Calculated properties

Within rev-vdW-DF2, trigonal TiWSeTe3 [P3m1] (2 GPa) is found to have a lattice constant a of 3.540 Å, a lattice constant c of 13.14 Å, a density of 8.075 g/cm³, a mean distance to the nearest neighbour of 2.674 Å, a shortest distance from Te to its first shell of neighbours of 2.729 Å and a longest distance from Te to its first shell of neighbours of 2.777 Å. Measurements on GeFe2O4 (Fd-3m) find a = 8.411 Å (spinel, normal spinel) and a density of 5.51 g/cm³ (spinel, X-ray density, natural brunogeierite). Within GGA-PBEsol, brunogeierite (GeFe2O4) is found to have a lattice constant a of 8.342 Å, a density of 5.682 g/cm³, a mean distance to the nearest neighbour of 1.875 Å, a shortest distance from Ge to its first shell of neighbours of 1.786 Å and a longest distance from Ge to its first shell of neighbours of 1.786 Å. monoclinic Pb6SeS5 [C2/m] (under biaxial strain of +0.75% in the (010) plane) was studied in GGA-PBE, where its lattice constant a equals 7.457 Å, its lattice constant b equals 12.75 Å, its lattice constant c equals 7.458 Å, its density equals 7.364 g/cm³, its mean distance to the nearest neighbour equals 3.004 Å and its shortest distance from S to its first shell of neighbours equals 2.990 Å. Within GGA-PBEsol, RuIr3Ni2 [P3m1] is found to have a lattice constant a of 2.684 Å, a lattice constant c of 12.45 Å, a density of 17.00 g/cm³ and a mean distance to the nearest neighbour of 2.547 Å. orthorhombic Al2Mg [Fmmm] was studied in r2SCAN meta-GGA, where its lattice constant a equals 4.097 Å, its lattice constant b equals 4.098 Å, its lattice constant c equals 12.69 Å, its density equals 2.440 g/cm³ and its mean distance to the nearest neighbour equals 2.862 Å. Within GGA-PBEsol, trigonal Al2GaN3 [P3m1] (uniaxial strain ε = +1% along [0001]) is found to have a lattice constant a of 3.119 Å, a lattice constant c of 7.727 Å, a density of 4.227 g/cm³, a mean distance to the nearest neighbour of 1.908 Å, a shortest distance from Al to its first shell of neighbours of 1.898 Å and a longest distance from Al to its first shell of neighbours of 1.909 Å. In experiments on unstrained Al2YSi2 (P-3m1), a = 4.195, c = 6.581 Å (diffraction). Within r2SCAN meta-GGA, trigonal Al2YSi2 [P-3m1] (uniaxial strain ε = -1.2% along [1-100]) is found to have a lattice constant a of 4.145 Å, a lattice constant c of 6.632 Å, a density of 3.325 g/cm³, a mean distance to the nearest neighbour of 2.576 Å, a shortest distance from Al to its first shell of neighbours of 2.482 Å and a longest distance from Al to its first shell of neighbours of 2.517 Å. Within rev-vdW-DF2, hexagonal MoWSe4 [P-6m2] (under biaxial strain of -3.6% in the (0001) plane) is found to have a lattice constant a of 3.184 Å, a lattice constant c of 13.29 Å, a density of 8.480 g/cm³, a mean distance to the nearest neighbour of 2.523 Å, a shortest distance from Se to its first shell of neighbours of 2.518 Å and a longest distance from Se to its first shell of neighbours of 2.527 Å. Within GGA-PBEsol, monoclinic SiGe [Cm] is found to have a lattice constant a of 20.41 Å, a lattice constant b of 3.932 Å, a lattice constant c of 6.803 Å, a density of 3.898 g/cm³, a mean distance to the nearest neighbour of 2.395 Å and a β of the conventional cell of 109.4 °. monoclinic Mo2ZrHfC4 [C2/m] (under biaxial strain of -2.4% in the (001) plane) was studied in GGA-PBEsol, where its lattice constant a equals 10.26 Å, its lattice constant b equals 3.078 Å, its lattice constant c equals 5.571 Å, its density equals 9.776 g/cm³, its mean distance to the nearest neighbour equals 2.172 Å and its shortest distance from Mo to its first shell of neighbours equals 2.145 Å. Within GGA-PBE, RuCoSi4 [R-3m] is found to have a lattice constant a of 3.758 Å, a lattice constant c of 20.55 Å, a density of 5.398 g/cm³ and a mean distance to the nearest neighbour of 2.324 Å. monoclinic TiHfSi2 [P21/m] (uniaxial strain ε = +2% along [010]) was studied in DFT-LDA, where its lattice constant a equals 5.055 Å, its lattice constant b equals 3.733 Å, its lattice constant c equals 6.573 Å, its density equals 7.566 g/cm³, its mean distance to the nearest neighbour equals 2.517 Å and its shortest distance from Hf to its first shell of neighbours equals 2.614 Å. Within DFT-LDA, monoclinic NiCo2FeB4 [Pm] (under biaxial strain of -2% in the (010) plane) is found to have a lattice constant a of 3.792 Å, a lattice constant b of 3.089 Å, a lattice constant c of 4.955 Å, a density of 7.886 g/cm³, a mean distance to the nearest neighbour of 1.926 Å and a shortest distance from Co to its first shell of neighbours of 1.986 Å. tetragonal WGeSi [I4mm] (3 GPa) was studied in r2SCAN meta-GGA, where its lattice constant a equals 3.252 Å, its lattice constant c equals 7.960 Å, its density equals 11.23 g/cm³, its mean distance to the nearest neighbour equals 2.612 Å, its shortest distance from Ge to its first shell of neighbours equals 2.606 Å and its longest distance from Ge to its first shell of neighbours equals 2.679 Å. orthorhombic Ga6InSb7 [Imm2] (uniaxial strain ε = -0.75% along [010]) was studied in GGA-PBEsol, where its lattice constant a equals 4.369 Å, its lattice constant b equals 30.33 Å, its lattice constant c equals 6.183 Å, its density equals 5.616 g/cm³, its mean distance to the nearest neighbour equals 2.652 Å and its shortest distance from Sb to its first shell of neighbours equals 2.638 Å. Within GGA-PBEsol, CsPbI2Br [Pmmm] (started as Pmmm) is found to have a lattice constant a of 4.537 Å, a lattice constant b of 5.820 Å, a lattice constant c of 8.293 Å, a density of 5.109 g/cm³, a mean distance to the nearest neighbour of 3.277 Å and a shortest distance from Pb to another atom of 2.910 Å. Within GGA-PBEsol, Sn4S2TeSe [Pm] is found to have a lattice constant a of 4.518 Å, a lattice constant b of 4.119 Å, a lattice constant c of 11.38 Å, a density of 5.845 g/cm³, a mean distance to the nearest neighbour of 2.685 Å and a β of the conventional cell of 90.62 °. Within DFT-LDA, monoclinic NiPtTi2Si4 [Pm] (under biaxial strain of -0.5% in the (001) plane) is found to have a lattice constant a of 5.277 Å, a lattice constant b of 3.601 Å, a lattice constant c of 5.934 Å, a density of 6.802 g/cm³, a mean distance to the nearest neighbour of 2.373 Å and a shortest distance from Ni to its first shell of neighbours of 2.255 Å. Within GGA-PBE, cubic ZnCuH3 [Pm-3m] is found to have a lattice constant a of 3.525 Å, a density of 5.003 g/cm³, a mean distance to the nearest neighbour of 1.909 Å, a shortest distance from Zn to its first shell of neighbours of 1.762 Å and a longest distance from Zn to its first shell of neighbours of 1.762 Å. hexagonal WSiC2 [P63mc] was studied in GGA-PBE, where its lattice constant a equals 3.109 Å, its lattice constant c equals 11.26 Å, its density equals 8.308 g/cm³, its mean distance to the nearest neighbour equals 1.941 Å, its shortest distance from W to its first shell of neighbours equals 2.035 Å and its longest distance from W to its first shell of neighbours equals 2.138 Å. Within PBE+D3(BJ), orthorhombic InB3N3Sb [Pmm2] (6 GPa) is found to have a lattice constant a of 2.641 Å, a lattice constant b of 5.700 Å, a lattice constant c of 8.002 Å, a density of 4.287 g/cm³, a mean distance to the nearest neighbour of 1.587 Å and a shortest distance from In to its first shell of neighbours of 2.241 Å. Within rev-vdW-DF2, hexagonal MoSeTe [P-6m2] is found to have a lattice constant a of 3.416 Å, a lattice constant c of 13.55 Å, a density of 7.336 g/cm³ and a mean distance to the nearest neighbour of 2.639 Å. Within r2SCAN meta-GGA, Pd3Au3Sn2 [Pmm2] (-1.6% biaxial strain in the (001) plane) is found to have a lattice constant a of 4.620 Å, a lattice constant b of 5.862 Å, a lattice constant c of 5.121 Å, a density of 13.74 g/cm³, a mean distance to the nearest neighbour of 2.826 Å and a shortest distance from Pd to its first shell of neighbours of 2.784 Å. Within GGA-PBE, cubic InCd3 [Pm-3m] is found to have a lattice constant a of 4.576 Å, a density of 7.836 g/cm³ and a mean distance to the nearest neighbour of 3.235 Å. A sheet of TaNbSe2S2I4 was studied in GGA-PBEsol, where its lattice constant a equals 7.056 Å, its lattice constant b equals 11.76 Å, its mean distance to the nearest neighbour equals 2.536 Å, its height between the outermost atoms equals 4.365 Å, its shortest distance from Nb to its first shell of neighbours equals 2.478 Å and its longest distance from Nb to its first shell of neighbours equals 2.942 Å. As measured, Na3Sb (Na3As type, P63/mmc) at ambient pressure has a density of 2.67 g/cm³. Na3Sb [Pmm2] (at 2 GPa) was studied in r2SCAN meta-GGA, where its lattice constant a equals 3.339 Å, its lattice constant b equals 5.286 Å, its lattice constant c equals 5.867 Å, its density equals 3.058 g/cm³, its mean distance to the nearest neighbour equals 3.181 Å and its shortest distance from Sb to its first shell of neighbours equals 3.146 Å. orthorhombic Mo2Se3Te [Imm2] (under biaxial strain of +1.5% in the (010) plane) was studied in r2SCAN+D3(BJ), where its lattice constant a equals 3.410 Å, its lattice constant b equals 26.53 Å, its lattice constant c equals 5.898 Å, its density equals 6.927 g/cm³, its mean distance to the nearest neighbour equals 2.569 Å and its shortest distance from Se to its first shell of neighbours equals 2.526 Å. Within GGA-PBEsol, TiSi4C5 [R3m] (-1% biaxial strain in the (0001) plane) is found to have a lattice constant a of 3.082 Å, a lattice constant c of 38.85 Å, a density of 3.433 g/cm³, a mean distance to the nearest neighbour of 1.891 Å, a shortest distance from C to its first shell of neighbours of 1.877 Å and a longest distance from C to its first shell of neighbours of 2.059 Å. Within PBE+U, Mn2SO4 [Pnma] is found to have a lattice constant a of 6.747 Å, a lattice constant b of 6.995 Å and a lattice constant c of 8.586 Å. Within GGA-PBEsol, InGaSb2 [P3m1] is found to have a lattice constant a of 4.454 Å, a lattice constant c of 7.351 Å, a density of 5.628 g/cm³ and a mean distance to the nearest neighbour of 2.698 Å. As measured, unstrained BaNiS2 (P4/nmm) has a = 4.43, c = 8.893 Å (diffraction). As measured, unstrained BaNiS2 (tetragonal, P4/nmm) has a density of 4.93 g/cm³ (single crystal, from cell volume, X-ray). BaNiS2 [P4/nmm] (+1% uniaxial strain along [001]) was studied in GGA-PBE, where its lattice constant a equals 4.417 Å, its lattice constant c equals 9.074 Å, its density equals 4.880 g/cm³, its mean distance to the nearest neighbour equals 2.533 Å, its shortest distance from Ni to its first shell of neighbours equals 2.325 Å and its longest distance from Ni to its first shell of neighbours equals 2.339 Å. Within GGA-PBE, SnGe4Se5 [I4/mmm] is found to have a lattice constant a of 4.068 Å, a lattice constant c of 28.93 Å, a density of 5.577 g/cm³ and a mean distance to the nearest neighbour of 2.743 Å.